Within DFT-HSE06, orthorhombic InScLi2Te4 [#43] is found to have a formation energy of -0.98 eV/atom.

Within mBEEF, rhombohedral potassium niobate [#160] is found to have a formation energy of -2.80 eV/atom. As measured, KNbO3 (orthorhombic perovskite, Amm2) has a formation enthalpy of -1336 kJ/mol (powder, 298 K, oxide melt solution calorimetry with thermochemical cycle).

Within PET-OMAD-S (machine-learned potential), Y3CuAl3Ge2 [P-62m] is found to have a formation energy of -0.72 eV/atom.

Within MS1, orthorhombic Al3Au2NiZrSc2 [#38] (remark: doubtful: it includes the strain energy of another functional's geometry) is found to have a formation energy of -0.83 eV/atom.

monoclinic Ga3InCu [#11] was studied in DFT (LDA) (remark: doubtful: it includes the strain energy of another functional's geometry), where its formation energy equals -0.01 eV/atom.

Within DFT-PBEsol, orthorhombic nickel metavanadate [#38] is found to have a formation energy of -1.90 eV/atom.

Within mBEEF, monoclinic Mo12AlTi [#10] (remark: doubtful: it includes the strain energy of another functional's geometry) is found to have a formation energy of -0.09 eV/atom.

Within DFT (LDA), triclinic GaAlIn2Se4 [#1] (remark: doubtful: it includes the strain energy of another functional's geometry) is found to have a formation energy of -0.53 eV/atom.

Hf3Se4 [C2/m] was studied in rev-vdW-DF2 (remark: doubtful: it includes the strain energy of another functional's geometry), where its formation energy equals -1.22 eV/atom.

tetragonal AgMgBa [#129] was studied in r2SCAN+SOC, where its formation energy equals -0.19 eV/atom.

K3OBr [P4/mbm] was studied in DFT-PBEsol, where its formation energy equals -1.39 eV/atom.

Within GAM, PtCo2Rh3Al6 [Cmmm] (remark: doubtful: it includes the strain energy of another functional's geometry) is found to have a formation energy of -0.82 eV/atom.

Within r2SCAN+D3(BJ)-ATM, a two-dimensional structure of monoclinic WNbS2Te2 [#8] (1 layer) is found to have a formation energy of -0.64 eV/atom.

trigonal Ga2ZnY3 [#164] was studied in PET-MAD-S 1.6 (machine-learned potential), where its formation energy equals -0.60 eV/atom.

orthorhombic ZnCu2Sr2 [#71] was studied in rMS-RPBEl (remark: doubtful: it includes the strain energy of another functional's geometry), where its formation energy equals -0.06 eV/atom.

orthorhombic MnInScSe3 [#63] was studied in DFT-HSE06 (remark: not the ground state; doubtful: it includes the strain energy of another functional's geometry), where its formation energy equals -1.15 eV/atom.

Within rev-vdW-DF2, monoclinic Nb2PdTe5Se [#8] (remark: doubtful: it includes the strain energy of another functional's geometry) is found to have a formation energy of -0.38 eV/atom.

Within MACE-MPA-0 (machine-learned potential), triclinic Zr2TiHfSe2Te6 [#1] (remark: doubtful: it includes the strain energy of another functional's geometry) is found to have a formation energy of -0.95 eV/atom.

monoclinic Hf3TiSe8 [#10] was studied in r2SCAN+rVV10 (remark: doubtful: it includes the strain energy of another functional's geometry), where its formation energy equals -1.48 eV/atom.

monoclinic PbLi2GeS3Se [#8] was studied in SevenNet-0 (machine-learned potential), where its formation energy equals -0.79 eV/atom.

TaW2S5Se [Cm] was studied in BEEF-vdW, where its formation energy equals -0.86 eV/atom.

Within BEEF-vdW, Ir2CoGe4 [C2/m] (remark: doubtful: it includes the strain energy of another functional's geometry) is found to have a formation energy of -0.18 eV/atom.

Within MS1, orthorhombic Pt2B [#70] (remark: doubtful: it includes the strain energy of another functional's geometry) is found to have a formation energy of -0.22 eV/atom.

Within DFT-r2SCAN, monoclinic Hg2Ag4SiGeS8 [#6] is found to have a formation energy of -0.36 eV/atom.

Within DFT-r2SCAN, tetragonal K4OBr2 [#139] is found to have a formation energy of -1.70 eV/atom.

hexagonal InCa3O [#194] was studied in DFT-HSE06 (remark: doubtful: it includes the strain energy of another functional's geometry), where its formation energy equals -1.40 eV/atom.

tetragonal niobium tetratelluride [#124] was studied in MACE-MPA-0 (machine-learned potential), where its formation energy equals -0.39 eV/atom.

monoclinic Ag2TeS3 [#9] was studied in r2SCAN+D3(BJ)-ATM+SOC (remark: doubtful: it includes the strain energy of another functional's geometry), where its formation energy equals -0.13 eV/atom.

Within MACE-MPA-0 (machine-learned potential), tetragonal Zn2Au4Ce [#139] is found to have a formation energy of -0.47 eV/atom.

rhombohedral In4P3As [#160] was studied in r2SCAN+D4 (remark: doubtful: it includes the strain energy of another functional's geometry), where its formation energy equals -0.37 eV/atom.

Within DFT-r2SCAN, orthorhombic Sr2GeS4 [#70] is found to have a formation energy of -1.61 eV/atom.

Within WC, rhombohedral Al4Co3 [#166] (remark: doubtful: it includes the strain energy of another functional's geometry) is found to have a formation energy of -0.50 eV/atom.